Calculated properties

According to GGA-PBE, Sr₂LaIrO₆ (R3̄) has a volume per atom of 15.2 Å3/atom.

According to GGA-PBE, Bi2LuAlO6 (P4/mmm) has a heat of formation of -1.93 eV atom⁻¹.

According to PBE+D3(BJ), ordered GaSe₀.₅S₀.₅ (R3m) ([11̄00]–[0001] shear strain: +3.38%) (remark: doubtful) has an ε_s of 9.7.

According to PBEsol+D3(BJ), a 2D form of Ga₄TeSeS₂ has a theoretical minimum direct energy gap of 1.354 eV.

In the lab, CaMg2Bi2 (P-3m1) shows a volume of 29.76 Å³/atom (diffraction). According to GGA-PBEsol, CaMg₂Bi₂ (P3̄m1) has a volume per atom of 29.5 Å3/atom.

According to PET-OMat-S (machine-learned potential), ordered Sn₀.₀₆₂₅Ge₀.₀₆₂₅Si₀.₈₇₅ (P4̄m2) has a heat of formation of 0.04 eV atom⁻¹.

According to GGA-PBEsol, GeSi3 (P21/m) has a theoretical minimum direct energy gap of 0.180 eV.

According to GGA-PBEsol, Cu₂TlS₂ (I4/mmm) has a ρλ product along [001] of 45.38 10⁻¹⁶ Ω m².

According to GGA-PBEsol, CuPt-ordered Ga₀.₅Al₀.₅As (R3m) (under uniaxial strain of +1.5% in the [0001] direction, other dimensions fixed) has a hole effective mass (harmonic mean over directions) of 0.127 m₀, a strain energy of 2.193 meV atom⁻¹ and a uniaxial stress σ (positive in tension) of 2.052 GPa.

At the r²SCAN level, ordered Ti₀.₇₅Zr₀.₂₅O₂ (Cmmm) shows a heat of formation of -3.23 eV atom⁻¹.

At the HSE06@PBE level, Ge₄S₂SeTe (Cm) (ε_[001] = -1.5%, uniaxial) shows a theoretical VBM–CBM gap of 0.55 eV.

As measured, NiO (R-3m) has a band gap of 4.0 eV (powder, O K-edge x-ray emission and absorption). According to WC, NiO (R-3m) has a theoretical VBM–CBM gap of 0.81 eV.